Crystal, Symmetry, Case, Functional, Remark, Result, experimental value
Zn4MnSe4S, Imm2, -, DFT (r2SCAN), -, shear modulus 27 GPa; Young's modulus 71 GPa, -
La3Cu2, R-3, (3-1-21) surface, DFT (r2SCAN), -, γ_surf 0.84 J m⁻², -
SrSi4O9, P321, -, hybrid DFT (HSE06), -, total magnetic moment per atom 0.00 μ_B/atom, -
ScZr2In, P4/mmm, -, r²SCAN+rVV10, -, shear modulus 42 GPa; Young's modulus 109 GPa, -
HgGeSe, P21/m, -, r²SCAN+rVV10, -, E_form -0.10 eV atom⁻¹, -
double perovskite LiLa2NbO6 (10-2) surface, -, -, DFT (r2SCAN), -, γ_surf 0.95 J m⁻², -
SrWN3, P21/c, temperature: 300, Boltzmann equation in r²SCAN, -, "orientation-averaged phonon thermal conductivity at 300 K from r²SCAN Boltzmann transport calculations 3.41 W/mK; smallest principal value of the lattice thermal conductivity tensor at 300 K calculated with the r²SCAN functional 2.92 W/mK; r2SCAN Boltzmann-transport lattice thermal conductivity anisotropy (highest/lowest direction) at 300 K 1.48; average phonon linewidth-to-frequency ratio at 300 K from the Boltzmann transport equation with r2SCAN 2.06 %; relative coherence contribution to the lattice thermal conductivity at 300 K (BTE, r2SCAN) 7.36 %", -
ZnBeSi2N4, I-4, -, hybrid DFT (HSE06), -, computed minimum vertical gap between the valence and conduction bands 4.97 eV; volumetric mass density 4.18 g cm⁻³; energy relative to competing phases 58 meV per atom, -
SrZnO2, Pnma, (102) surface, r²SCAN+rVV10, -, γ_surf 1.35 J m⁻², -
CuZn3InS5, C2221, -, r²SCANh, without LO-TO splitting, ω_max(Γ) 354 cm^-1, -
chalcopyrite MgSiP2, -, -, an optimally tuned hybrid, -, computed band gap 2.19 eV, band gap 2.03 eV (chalcopyrite)
Ag2GeTe2S, Cmc21, -, r²SCAN+rVV10, -, E_form -0.09 eV atom⁻¹, -
Zr3O3N2, Cmcm, -, hybrid DFT (HSE06), -, computed band gap 4.09 eV, -
InSiTe3, P-31m, -, r²SCAN's bands fitted to HSE06's (with spin-orbit coupling), -, input bandgap (HSE06+SOC) 0.81 eV, -
Mn3Fe2Ge3O12 garnet, -, -, "harmonic phonons (r²SCAN+U, with PBEsol+U's Born charges)", -, r2SCAN+U frequency of the lowest zone-center optical mode (imaginary reported as negative) 65 cm^-1; average phonon frequency (r2SCAN+U) 359 cm^-1; zero-point vibrational energy (ZPVE) calculated with r2SCAN+U 66.8 meV per atom; highest lattice vibrational frequency from r2SCAN with a Hubbard U correction 835 cm^-1; square root of the one-axis MSD of oxygen atoms at 0 K calculated with r²SCAN+U 0.0576 Å; average O force constant from r2SCAN with a Hubbard U correction 232 N/m, -
BaCu3O4, Cmmm, -, r²SCAN+U, -, "absolute ratio of negative- to positive-Grüneisen mode contributions to thermal expansion at 300 K, calculated with r²SCAN+U 0.00 %; fully quasiharmonic direction-averaged coefficient of linear thermal expansion at 300 K (r²SCAN+U) 11.8 ×10⁻⁶ K⁻¹; thermoelastic relaxation strength ΔTE (r2SCAN+U, T = 300 K) 9.36 parts per thousand", -
Nd2O2(O2), C2/m, -, DFT (r2SCAN), -, volumetric mass density 6.70 g cm⁻³; energy relative to competing phases -59 meV per atom, -
LuTaO4, P2/c, -, hybrid DFT (HSE06), -, εs 19.8, "static permittivity 16.2 (M'-type fergusonite, P2/a, ceramic, 300 K, infrared reflectivity fit)"
Sc2TeO6, P321, -, DFT (r2SCAN), -, compression modulus 168 GPa, -
Cs2SbBr5, Pnma, -, r²SCAN+rVV10, -, computed band gap 2.39 eV, -
CaB2C2, I4/mcm, -, Boltzmann equation in r²SCAN+rVV10, -, "relative coherence contribution to the lattice thermal conductivity at 300 K (BTE, r2SCAN) 1.00 %; r2SCAN Boltzmann-transport lattice thermal conductivity anisotropy (highest/lowest direction) at 300 K 2.99; 300 K lattice thermal conductivity (LTC) in the lowest-κ direction from r2SCAN Boltzmann transport calculations 15.59 W/mK; average phonon linewidth-to-frequency ratio at 300 K from the Boltzmann transport equation with r2SCAN 0.50 %; mean phonon thermal conductivity κph at 300 K calculated using r2SCAN with van der Waals corrections 36.3 W/mK", -
Hf3N, R-3c, (10-10) surface, DFT (r2SCAN), -, work function Φ 3.20 eV, -
Li3ErI6, C2, -, r²SCAN+rVV10, -, volumetric mass density 4.85 g cm⁻³; energy relative to competing phases 2 meV per atom, -
GaCrF6, R-3, -, r²SCAN+U, -, E_form -2.98 eV atom⁻¹, -
NaSiS2, P2/m, -, hybrid DFT (HSE06), -, computed band gap 2.75 eV, -
CaAu, Cmcm, -, r²SCAN+rVV10, -, compression modulus 56 GPa, -
BaSrLuBiO6, Pc, -, DD-r²SCANH with spin-orbit coupling, -, DD-r²SCANH Eg(min. direct) − Eg(fundamental) 0.27 eV, -
BiSbTe3 (01-18) surface, R3m, -, r²SCAN+rVV10, -, γ_surf 0.35 J m⁻², -
B20 NiSi, P213, -, DFT (r2SCAN), -, compression modulus 204 GPa, "bulk modulus 161 GPa (powder, diamond anvil cell XRD at room temperature)"
Co2TiGe, F-43m, -, DFT (r2SCAN), -, chroma in the L*a*b* color space 3; lightness in CIE L*a*b* colour space 76; CIELAB red–green component 2; CIELAB b* 3; plasma energy (minimum over polarisation directions) 1.77 eV; intermediate principal plasma energy normalized to the largest 0.85, -
HoGa, Cmcm, -, optB86b-vdW, -, volume 23.0 Å³ per atom, -
Ba5Bi3O, I4/mcm, -, hybrid DFT (HSE06), -, volume 39.0 Å³ per atom, -